DFT-PBEsol run on LiNaO6Ta2 in R3, no. 146 finished: cell volume per atom = 11.2 Å^3/atom
DFT-PBEsol run on CaNb2O6Ta in Amm2, no. 38, (100) biaxial strain, ε = -3% finished: cell volume per atom = 11.9 Å^3/atom
TPSS run on high quartz (O2Si), under an applied pressure of 5 GPa finished: cell volume per atom = 13.5 Å^3/atom [experiment: O2Si (P6222) at ambient pressure: volume 13.23 Å³/atom (diffraction)]
DFT-PBE run on AlN in F-43m finished: cell volume per atom = 10.7 Å^3/atom [experiment: AlN (P63mc): volume 10.43 Å³/atom (diffraction)]